## Y2SiP in Cmcm
r2SCAN results
volume: 22.5 Å^3/atom

## cubic Na3SbSe4 in I-43m
HSEsol results
volume: 25.5 Å^3/atom
expt.: volume = 26.38 Å³/atom (diffraction)

## zinc-blende CoO
r2SCAN results
volume: 11.4 Å^3/atom
expt.: CoO (Fm-3m): volume = 9.68 Å³/atom (diffraction)

## Ca2LaZn in I4/mmm
r²SCAN+rVV10 results
volume: 33.4 Å^3/atom

## Er3Pt in Pnma
r2SCAN results
volume: 26.4 Å^3/atom

## TiV2O4 in Cmmm
r²SCAN+U results
volume: 11.1 Å^3/atom

## Pt2ZnGa in Fm-3m
r²SCAN+rVV10 results
volume: 14.3 Å^3/atom

## CuS2Br6 in P-1
rev-vdW-DF2 results
volume: 27.1 Å^3/atom